CuBiW2O8 (copper bismuth tungsten oxide) (#1), -1% biaxial strain parallel to (001); DFT-r2SCAN; V/N: 13.2 Å³/atom; vs expt.: unstrained CuBiW2O8 (P1): volume = 13.12 Å³/atom (diffraction)
AgSn4 intermetallic (#68); DFT (LDA); V/N: 24.6 Å³/atom
Br6CsLiRbRh (#156), -1.5% biaxial strain parallel to (11-20); AM05; V/N: 30.9 Å³/atom
chlorine (#64), under an applied pressure of 2 GPa; optB86b-vdW; V/N: 22.5 Å³/atom; vs expt.: Cl (Cmce) at ambient pressure: volume = 29.12 Å³/atom (160 K, diffraction)
YFeB (yttrium iron boride) (#129); DFT-HSE06 (remark: doubtful: the cell isn't fully relaxed); V/N: 16.0 Å³/atom
ordered CaCuSi0.5Ge0.5 (#187); mBEEF (remark: doubtful: it relaxed to a cell whose proportions differ from the given one's by over 8%); V/N: 20.8 Å³/atom
3R-CuLaO2, -1.2% biaxial strain parallel to (0001); PET-OMAD-S (machine-learned potential); V/N: 17.7 Å³/atom; vs expt.: unstrained CuLaO2 (R-3m): volume = 18.10 Å³/atom (diffraction)
GeSi3Ta3Te4Zr (#8); rVV10; V/N: 22.4 Å³/atom
VPd2Au intermetallic (#123), uniaxial strain ε = -0.75% along [100]; DFT-HSE06; V/N: 15.0 Å³/atom
KLiCdS2 (potassium lithium cadmium sulfide) (#13); DFT-r2SCAN; V/N: 26.2 Å³/atom
C3GeNb3Sn (#160); DFT-PBEsol; V/N: 16.1 Å³/atom
CaBi intermetallic (#194); DFT-r2SCAN; V/N: 34.8 Å³/atom
AlHO3Sr2 (#107), under an applied pressure of 12 GPa; DFT-PBEsol; V/N: 11.7 Å³/atom
Ir3Li3Si2SnTi3 (#44), +1.5% biaxial strain parallel to (100); PET-OMAD-S (machine-learned potential); V/N: 14.1 Å³/atom
MgZn3S2Se2 (R3m), -0.5% uniaxial strain along [0001]; DFT-PBEsol; V/N: 21.5 Å³/atom
Ba3NbSn2O9 (P-3m1); DFT-HSE06; V/N: 14.5 Å³/atom